Simulation summary

hexagonal TaN (P6<sub>3</sub>/mmc), O-on-N substitution, 1 of 18 replaced by SevenNet-l3i5 (machine-learned potential) => ΔE<sub>sub</sub> -0.58 eV
tetragonal CoSn<sub>2</sub>(101) (I4/mcm), film 8.2 angstroms in thickness by PBE (remark: doubtful: it includes the strain energy of another functional's geometry) => surface energy 0.58 J/m2
VNbO4 (Imm2), (100) surface, 6.0 Å film by PBE => work function 4.28 eV
2H-WTe<sub>2</sub> (P6<sub>3</sub>/mmc), isolated sheet, 4-layer stack by LDA => VBM depth below vacuum 4.83 eV
rhombohedral RuCuAl<sub>4</sub>(11-20) (R-3m), film 6.2 angstroms in thickness by PBEsol (remark: doubtful: it includes the strain energy of another functional's geometry) => surface energy 1.51 J/m2
orthorhombic ordered Sn<sub>0.5</sub>Si<sub>0.5</sub>O<sub>2</sub> (Cmmm) by LDA => unit-cell edge length a 6.231 Å, b 6.385 Å, c-axis length 2.941 Å, crystallographic density D<sub>x</sub> 5.984 g/cm³, ⟨d<sub>NN</sub>⟩ 1.827 Å, minimum nearest-neighbour distance 1.748 Å
hexagonal AlVC<sub>2</sub>(10-10) (P6<sub>3</sub>mc), film 5.7 angstroms in thickness by LDA => electron affinity 5.07 eV
SrCaH4, (010) film, about 14 Å thick (on the ordered crystal's own axes), with Cl for the outermost H by PBEsol => out-of-plane distance between the outermost atoms 14.01 Å, shortest interatomic distance between a substituted site and the remainder of the film 2.788 Å
orthorhombic Hf<sub>2</sub>Ta<sub>3</sub>C<sub>5</sub>(010) (Immm), film 4.5 angstroms in thickness by PBEsol => surface energy 2.07 J/m2
HfZr3Si4Se4 (I4mm) by PBEsol => volume per atom 17.9 Å^3/atom
trigonal Sc<sub>2</sub>GaN<sub>3</sub> (P-3m1) by WC => theoretical width of the largest electronic gap close to E<sub>F</sub> 0.762 eV, theoretical energy separation between the highest filled and lowest empty states 0.762 eV
MnFeNi4Pt2 (I4/mmm) by PBEsol => crystallographic density D<sub>x</sub> 12.67 g/cm³, ⟨d<sub>NN</sub>⟩ 2.572 Å, unit-cell edge length a 5.154 Å, c-axis length 7.259 Å, average bond length from Ni to its 12 closest atoms 2.574 Å, average bond length from Pt to its 12 closest atoms 2.574 Å
SnGe2SeTe2 (P3m1) by PET-MAD-S 1.6 (machine-learned potential) => volume per atom 28.3 Å^3/atom
rhombohedral ordered Cd<sub>0.8</sub>Hg<sub>0.2</sub>Te(11-20) (R3m), film 9.2 angstroms in thickness by PBEsol => theoretical minimum vertical band gap 1.199 eV [measured: bulk Cd0.8Hg0.2Te (alloy, F-43m): band gap 1.05 eV (300 K, optical transmission)]
orthorhombic Na<sub>2</sub>LiGaAs<sub>2</sub>(110) (Cmce), film 9.2 angstroms in thickness by LDA => VBM depth below vacuum 4.12 eV
HfSnS2SeTe, sheet by PET-OMAD-S (machine-learned potential) => E<sub>f</sub> -0.78 eV per atom
trigonal ordered In<sub>0.5</sub>Al<sub>0.5</sub>N(11-20) (P3m1), film 9.9 angstroms in thickness by HSE06@PBE => theoretical bandgap 2.07 eV [measured: In0.5Al0.5N (alloy, wurtzite, P63mc): optical gap 2.56 eV (film, sputtered on sapphire, degenerate n-type 10^20-10^21 cm-3, Burstein-Moss shifted)]
Fe2CoNi (P4/mmm), (110) surface, 6.0 Å film by BLYP => total magnetic moment per atom 1.97 Bohr magnetons per atom
cubic LiH (Fm-3m), Pb-on-Li substitution, 1 of 27 replaced by PBEsol => theoretical width of the largest electronic gap close to E<sub>F</sub> 1.566 eV, theoretical energy separation between the highest filled and lowest empty states 0.000 eV
tetragonal ordered Al<sub>0.5</sub>Ga<sub>0.5</sub>As(100) (P-4m2), film 10.2 angstroms in thickness by PBE => ⟨d<sub>NN</sub>⟩ 2.473 Å, separation of the film's two opposite outermost atomic planes 8.612 Å, minimum nearest-neighbour distance 2.443 Å
cubic SrF<sub>2</sub> (Fm-3m), In-on-Sr substitution, 1 of 8 replaced by mBJ => total magnetization of the cell 1 μ_B, largest on-site spin moment 0.734 μ_B
rutile VO<sub>2</sub> (P4<sub>2</sub>/mnm) by PBE => unit-cell edge length a 4.586 Å, c-axis length 2.840 Å, crystallographic density D<sub>x</sub> 4.612 g/cm³, ⟨d<sub>NN</sub>⟩ 1.923 Å, minimum nearest-neighbour distance 1.923 Å [measured: a = 4.54 Å (rutile, X-ray diffraction), density 4.65 g/cm³ (C4 (rutile type))]
Sb2Se3 (Pnma), sheet, 2 layers by PBE+D3(BJ) => ⟨d<sub>NN</sub>⟩ 2.675 Å, out-of-plane distance between the outermost atoms 11.23 Å, average layer-to-layer distance 5.966 Å
tetragonal ordered Hf<sub>0.5</sub>Zr<sub>0.5</sub>C(110) (P4/mmm), film 7.0 angstroms in thickness by PW91 => work function 3.61 eV